Computed values

Formula; Symmetry; Case; Method; Remark; Result; experiment
gallium sesquioxide (Ga2O3); Immm, no. 71; (011) face; r²SCAN; -; surface energy γ 0.94 J/m2; -
AlSi2Bi; Pmm2, no. 25; -; r2SCAN+rVV10; -; "mass density 5.53 g/cm^3; E_hull (compound itself excluded from the hull) 73 meV/atom; cohesive energy 3.91 eV/atom; density of states at the Fermi energy 0.25 per eV per atom"; -
BAsO3Se; P21, no. 4; -; r²SCAN; -; formation energy from the elements -1.57 eV/atom; -
MnCo2Ga4; R-3m, no. 166; -; r²SCAN; -; "mass density 8.05 g/cm^3; E_hull (compound itself excluded from the hull) -7 meV/atom; cohesive energy 3.66 eV/atom; density of states at the Fermi energy 0.35 per eV per atom"; -
Cu3NiO6; C2/m, no. 12; -; HSE; -; calculated band gap 1.39 eV; -
Ni3Cr4NbO12; R3, no. 146; -; r2SCAN+U; the magnetic order is undecided; "maximum magnetic moment on an individual atom 2.39 Bohr magnetons; saturation magnetisation μ_0M_s 0.00 T; magnetic energy difference ΔE = E_other − EFM (lowest-energy other order) -20.1 meV per magnetic atom"; -
BaInNb2N5; Pnma, no. 62; -; r2SCAN+rVV10; -; formation energy from the elements -0.98 eV/atom; -
La2MoO6; P-3c1, no. 165; -; SCAN; -; "calculated smallest direct gap 2.70 eV; calculated energy gap including spin-orbit interaction 2.53 eV"; La2MoO6 (I-42m): band gap 3.65 eV (powder, absorption edge from reflection spectrum)
SrAlO2F; Pnma; -; r²SCAN; -; magnetic moment 0.00 Bohr magnetons per atom; -
YV5Co3; Pmm2; -; r²SCAN; -; "E_hull (compound itself excluded from the hull) 39 meV/atom; density of states at the Fermi energy 0.66 per eV per atom"; -
Al2W2O9; P-1, no. 2; non-spin-polarized; r2SCAN+rVV10; -; formation energy from the elements -2.58 eV/atom; -
Li2Co2Rh2Ga5; Pmmn, no. 59; -; r²SCAN; -; formation energy from the elements -0.45 eV/atom; -
V4(BO4)(PO4); F-43m; double counting: following, bands: pbesol, kelvin: 600; PBEsol+DMFT at 600 K, paramagnetic; -; "DMFT band gap in the paramagnetic phase 1.6 eV; largest long-lived local moment along one axis in paramagnetic DMFT 2.79 Bohr magnetons; maximum root-mean-square z component of the instantaneous local moment in DMFT 2.90 Bohr magnetons"; -
LiV3OF11; P21; -; r2SCAN+U+rVV10; -; volume 11.8 Å^3/atom; -
Sn2Ge; R3m; -; r²SCAN; -; "mass density 5.55 g/cm^3; E_hull (compound itself excluded from the hull) 30 meV/atom; cohesive energy 3.44 eV/atom; density of states at the Fermi energy 0.02 per eV per atom"; -
Cs8Pb7ZnO12; R3; -; r2SCAN+rVV10; -; "mass density 6.34 g/cm^3; E_hull (compound itself excluded from the hull) 20 meV/atom; cohesive energy 3.71 eV/atom"; -
SrTiTeO5; Pc; -; r²SCAN; -; volume 13.4 Å^3/atom; -
TiMo4Fe3; R-3m, no. 166; -; r²SCAN; -; magnetic moment 0.69 Bohr magnetons per atom; -
Mn2CuGa; P4/mmm, no. 123; -; r²SCAN; -; formation energy from the elements -0.14 eV/atom; -
MgAl2Se4; Pnma, no. 62; -; r²SCAN; the crystal is unstable; energy to release solid Se 1.70 eV per Se atom; -
AuVCl6; P-1, no. 2; -; r2SCAN+U+rVV10; -; "maximum magnetic moment on an individual atom 1.75 Bohr magnetons; saturation magnetisation μ_0M_s 0.00 T; magnetic energy difference ΔE = E_other − EFM (lowest-energy other order) -2 meV per magnetic atom"; -
CrTa18Nb4WS16; Pm; -; r2SCAN+rVV10; -; bulk elastic modulus 131 GPa; -
Ba2VO4; P21/c, no. 14; -; r2SCAN+U; the magnetic order is undecided; "maximum magnetic moment on an individual atom 0.69 Bohr magnetons; saturation magnetisation μ_0M_s 0.10 T; magnetic energy difference ΔE = E_other − EFM (lowest-energy other order) 0.0 meV per magnetic atom"; -
VGe; P213; (100) surface; r²SCAN; -; work function φ 4.23 eV; -
Fe4Mo2O9; P-1, no. 2; -; r2SCAN+U; -; bulk elastic modulus 210 GPa; -
Ag12Au3Te6SBr; R3, no. 146; -; r2SCAN+rVV10; -; "modulus of elasticity in shear 11.6 GPa; Young's modulus of elasticity 32.2 GPa"; -
Gd2VO5; Cm; -; r2SCAN+U; -; formation energy from the elements -3.08 eV/atom; -
CrTa7Nb8S8; P4mm, no. 99; -; r2SCAN+rVV10; -; "mass density 9.58 g/cm^3; E_hull (compound itself excluded from the hull) 52 meV/atom; cohesive energy 6.61 eV/atom; density of states at the Fermi energy 0.59 per eV per atom"; -
Cd6BeCoCr16S32; P3m1, no. 156; -; r²SCAN; -; magnetic moment 0.80 Bohr magnetons per atom; -
FeMoO3; R-3, no. 148; -; r2SCAN+U; -; "maximum magnetic moment on an individual atom 3.90 Bohr magnetons; saturation magnetisation μ_0M_s 0.00 T; magnetic energy difference ΔE = E_other − EFM (lowest-energy other order) -289 meV per magnetic atom"; -
(0001)-oriented MnCr2VTe6 surface; R-3, no. 148; -; r²SCAN; -; surface energy γ 0.34 J/m2; -
ScW4B; Cmcm; -; r²SCAN; -; "mass density 14.29 g/cm^3; E_hull (compound itself excluded from the hull) 55 meV/atom; cohesive energy 7.19 eV/atom; density of states at the Fermi energy 0.37 per eV per atom"; -